Simulation summary

Task: estimate the PET-MAD-S 1.6 (machine-learned potential) result for LaOCl (lanthanum oxychloride) in No. 129 (external pressure of 3 GPa).
Answer: mean atomic volume 18.8 A^3/atom
As measured, LaOCl (P4/nmm) at ambient pressure has a volume of 19.46 Å³/atom (diffraction).

Q: What does r2SCAN+SOC give for Cu3Au-type Pt3Sn ((001) plane strained biaxially by -1%)?
A: The mean atomic volume is 16.2 A^3/atom.
When unstrained Pt3Sn (Pm-3m) is measured, the volume is 16.00 Å³/atom (diffraction).

Task: estimate the LDA result for AgI2Tl in No. 140.
Answer: mean atomic volume 30.7 A^3/atom
In experiments on it, the volume is 33.30 Å³/atom (diffraction).

Q: What does PBEsol give for HgZnS2 in R3m?
A: The mean atomic volume is 22.2 A^3/atom.